Computed values

[GGA-PBEsol] MoGeSi in #107, +0.75% (001) biaxial strain: relative change in the (001) interplanar spacing = -0.308 %
[r2SCAN meta-GGA] Ir2GeSi2 in #139, ε_biax = +2.25% in the (001) plane, all other strains zero: average DOS within approximately ±0.2 eV of the Fermi level = 0.408 states/eV per atom, E_strain = 20.66 meV atom⁻¹, average of the two in-plane principal stresses (tension taken as positive) = 8.588 GPa
[PBEsol+SOC] thallium arsenide TlAs in #221: heat of formation = 0.32 eV atom⁻¹
[r2SCAN meta-GGA] ordered Ge0.25Si0.75 in #12: average volume per atom = 20.7 Å^3/atom
[GGA-PBE] GdNaInHg in P4/nmm: density = 7.875 g/cm³, average nearest-neighbor distance = 3.217 Å, cell parameter a = 5.259 Å, unit-cell edge length c = 7.558 Å, Gd-site bond length averaged over the 14 nearest neighbours = 3.453 Å
[GGA-PBE] ZnAl2 in P-3m1, -1% biaxial strain in the (0001) plane: cell parameter a = 2.797 Å, average nearest-neighbor distance = 2.797 Å, shortest Zn–X distance (X in the first shell) = 2.797 Å
[GGA-PBE] lead tin zirconium oxide Pb2SnZr3O9 in #164: directionally averaged hole effective mass (harmonic mean) = 0.503 m_0
[PBE+U] cadmium manganese zinc sulfide CdMnZnS3 in #44: maximum local spin moment = 4.470 μ_B
[GGA-PBE] CoAg2Cu intermetallic in #187, +1% (0001) biaxial strain: relative change in the (0001) interplanar spacing = -0.797 %
[HSEsol] Hf2TiGeO8 in #8, +1% (001) biaxial strain: calculated energy band gap = 4.60 eV
[MACE-MPA-0 (machine-learned potential)] LiAuSb in P4/nmm, -3% biaxial strain in the (100) plane, other dimensions held: E_strain = 12.76 meV atom⁻¹, average of the two in-plane principal stresses (tension taken as positive) = -3.273 GPa
[DFT-LDA] gallium selenide GaSe, sheet: mean in-plane stiffness (2D Young's modulus) = 75.94 N/m
[WC] B2 HfCo (remark: not the ground state): mean carrier speed at the Fermi energy = 3.648 10⁵ m/s
[GGA-PBEsol] CoFe intermetallic in #25, -2% (001) biaxial strain: average DOS within approximately ±0.2 eV of the Fermi level = 0.928 states/eV per atom, degree of spin polarisation around EF = -58.93 %, maximum local spin moment = 2.563 μ_B, average of the two in-plane principal stresses (tension taken as positive) = -9.502 GPa [expt.: unstrained CoFe (Pm-3m): ordered moment 2.9 μB (for Fe, ordered alloy, neutron diffraction and magnetometer)]
[SevenNet-0 (machine-learned potential)] aluminum indium gallium oxide Al2InGaO6 in #146, +1% (0001) biaxial strain: average volume per atom = 10.1 Å^3/atom
[GGA-PBEsol] manganese cobalt gallium silicide Mn3Co6Ga2Si in #139: average volume per atom = 11.0 Å^3/atom
[DFT-LDA] α-SnSe in Pnma: bulk modulus = 38 GPa [expt.: bulk modulus 31 GPa (isothermal)]
[GGA-PBEsol] ordered Mo0.5W0.5O2 in #65: heat of formation = -2.01 eV atom⁻¹
[MS2] Pt2Pd3Ge2Sn3 in #156: average DOS within approximately ±0.2 eV of the Fermi level = 0.486 states/eV per atom
[rev-vdW-DF2] WMoTe4 in Cm: cell parameter a = 14.28 Å, length of lattice vector b = 3.542 Å, unit-cell edge length c = 6.134 Å, density = 8.548 g/cm³, average nearest-neighbor distance = 2.733 Å, cell angle beta (conventional cell) = 98.25 deg
[GGA-PBEsol] ordered Si3.5Ge1.5C2 in #44: average DOS within approximately ±0.4 eV of the Fermi level = 0.155 states/eV per atom
[DFT-LDA] Sr2HfTiO6 in I4/m (remark: doubtful): electron effective mass = 0.75 m_0
[r2SCAN meta-GGA] ordered Sn0.5Ge0.5C in #8, +0.5% (001) biaxial strain: electron effective mass = 0.18 m_0
[PET-OMat-S (machine-learned potential)] indium antimonide InSb in #71: heat of formation = 0.00 eV atom⁻¹ [expt.: InSb (cubic, F-43m): formation enthalpy -30.5 kJ/mol (298 K)]
[GGA-PBEsol] CdI2-type MgBr2 in P-3m1: calculated energy band gap = 4.24 eV [expt.: band gap 8.2 eV]
[r2SCAN meta-GGA] ReSTe in #187, under 4 GPa: calculated energy band gap = 0.00 eV
[GFN1-xTB (tight binding)] ordered Ga1.5Al0.5O3 in #146: average volume per atom = 10.3 Å^3/atom
[MACE-MPA-0 (machine-learned potential)] scandium gallium aluminum nitride Sc3Ga2Al3N8 in #8 (remark: without LO-TO splitting): highest phonon wavenumber at q = 0 (without LO–TO splitting) = 667 cm⁻¹
[SevenNet-l3i5 (machine-learned potential)] strontium calcium tin oxide SrCaSn2O6 in #123 (remark: without LO-TO splitting): highest phonon wavenumber at q = 0 (without LO–TO splitting) = 763 cm⁻¹
[GGA-PBEsol] Ga4PAs3 in Pc, +3% biaxial strain in the (010) plane, other dimensions held: E_strain = 20.06 meV atom⁻¹, average of the two in-plane principal stresses (tension taken as positive) = 4.714 GPa
[GGA-PBE] titanium molybdenum sulfide Ti3MoS8 in #187 (remark: doubtful): average DOS within approximately ±0.4 eV of the Fermi level = 0.266 states/eV per atom
[PET-OMat-S (machine-learned potential)] Sn3Ge2Si9 in #160 (remark: without LO-TO splitting): highest phonon wavenumber at q = 0 (without LO–TO splitting) = 485 cm⁻¹